Simulation summary

formula	symmetry	case	functional	computed smallest direct gap [eV]	observed
Ag5BiF8	C2/m	-	HSE12s+SOC	3.686	-
cuprite copper(I) oxide	-	+3% biaxial strain in the (110) plane	PBE0	2.649	unstrained Cu2O (Pn-3m): band gap 2.1 eV (direct)
MgCdZn2TeSe3	Cm	-	LDA	1.034	-
Mg4Zn4S7Se	P3m1	-	HSE06	3.147	-
Sc4In3N7	R3m	-	HSE06	2.484	-
ordered Hf0.75Ti0.25O2	C2/m	-	HSE06	4.192	-
half-Heusler ScAuSn	-	at 4 GPa	HSE06	1.837	-
Mg3N2	P-3m1	-	HSE06	2.833	Mg3N2 (Ia-3): band gap 2.8 eV
B2NP	I-42d	+1% uniaxial strain along [100]	vdW-DF-cx	2.247	-
HfSe2Br2	C2/m	-	HSE06+D3	2.163	-
Li3PSe4 (lithium tetraselenophosphate)	Pmn2_1	at 6 GPa	M06	3.876	-
Sr3Al2As4	C2/c	+0.75% biaxial strain in the (100) plane	DD-PBE0	1.834	-
KInO2	P63/mmc	-	WC	2.307	-
Ca2LaTaO6	C2/m	+2.25% shear strain between [100] and [010]	r²SCAN+D3(BJ)+SOC	4.162	-
YZrTaO6	P4_2nm	on the lattice of ScZrTaO6	r2SCAN	4.185	-
LaAuSe2	C2/m	-3% biaxial strain in the (001) plane	optB86b-vdW	1.054	-
ordered SrSe0.5Te0.5	P4/mmm	-	HSE06	2.704	-
two-layer pseudowollastonite (calcium metasilicate)	C2/c	-1% biaxial strain in the (001) plane	GW (G₀W₀@r²SCAN)	7.479	-
Pb3CdSTe3	R3m	-	LDA	0.631	-
Ag2CdGeTe2Se2	C2	+1.5% biaxial strain in the (100) plane, other dimensions held	TASK	0.612	-
KScGeBr3Cl3	P1	-	LC-ωPBE	9.158	-
zircon-type BVO	-	+1.6% biaxial strain in the (001) plane, other dimensions held	HSE06	3.947	-
Sc2O2Se	P-3m1	-	HSE06	2.937	-
scheelite-type calcium tungstate	-	-1.5% uniaxial strain along [001]	OFR2	4.017	-